half-Heusler SnPtTi; PET-MAD (a learned potential that was trained on r2SCAN), at its own relaxed structure and not DFT's; mean atomic volume 19.8 Å3/atom [experimental value: volume = 19.48 Å³/atom (diffraction)]
Pd2EuSi2 (I4/mmm, no. 139); RPBE; a-axis lattice constant 4.283 Å; c lattice constant 10.069 Å [experimental value: a = 4.16 Å (50 K)]
NaOsO3 (Pnma); r2SCAN+rVV10 (remark: in its own antiferromagnetic order); magnetic moment 0.00 μB/atom
CrC6O6 (Pnma, no. 62); r²SCAN; a-axis lattice constant 11.640 Å; b 11.045 Å; c lattice constant 6.290 Å [experimental value: a = 11.769, b = 11.092, c = 6.332 Å (diffraction, on the paper's own axes)]
Ga3Nb5 (I4/mcm, no. 140); MS2; enthalpy of formation -0.41 eV atom⁻¹ [experimental value: formation enthalpy = -212 kJ/mol (powder, high-temperature direct synthesis calorimetry)]
CdI2-type MnI2; PBE; mean atomic volume 38.6 Å3/atom
Ag2WO4 (Pnn2); LDA (remark: without LO-TO splitting); highest-frequency Γ mode without LO–TO splitting 880 1/cm [experimental value: Ag2WO4 (Fd-3m): highest zone-centre phonon = 912 cm⁻¹ (powder, micro-Raman)]
CaSnSiO5 (C2/c); r2SCAN+rVV10, corrected for spin-orbit coupling; enthalpy of formation -2.81 eV atom⁻¹
MgAl2O4 spinel (Fd-3m); HSE06; a-axis lattice constant 8.079 Å [experimental value: a = 8.071 Å (powder)]
SnTi2C MAX phase (P6_3/mmc, no. 194); OFR2; elastic stiffness c33 282 GPa; elastic stiffness c44 102 GPa; elastic stiffness c66 95.3 GPa
Au2Nb (P6/mmm, no. 191); r²SCAN; enthalpy of formation -0.16 eV atom⁻¹
M'-YTaO4 (P2/c); r2SCAN0; mean atomic volume 12.1 Å3/atom [experimental value: volume = 12.22 Å³/atom (diffraction)]
Ag2NbS8P2 (Pnma, no. 62); r2SCAN+D3; a-axis lattice constant 12.185 Å; b 26.483 Å; c lattice constant 6.738 Å [experimental value: a = 12.219, b = 26.372, c = 6.752 Å (diffraction, on the paper's own axes)]
CuLaOS (P4/nmm, no. 129); rVV10; a-axis lattice constant 4.026 Å; c lattice constant 8.582 Å [experimental value: a = 3.993, c = 8.553 Å (ZrCuSiAs type)]
alpha-Li2O; r2SCAN+D4; enthalpy of formation -2.01 eV atom⁻¹ [experimental value: formation enthalpy = -597.9 kJ/mol (cubic, 298.15 K)]
CuCs2Cl4 (Pnma, no. 62); r²SCAN; atomization energy per atom 3.15 eV atom⁻¹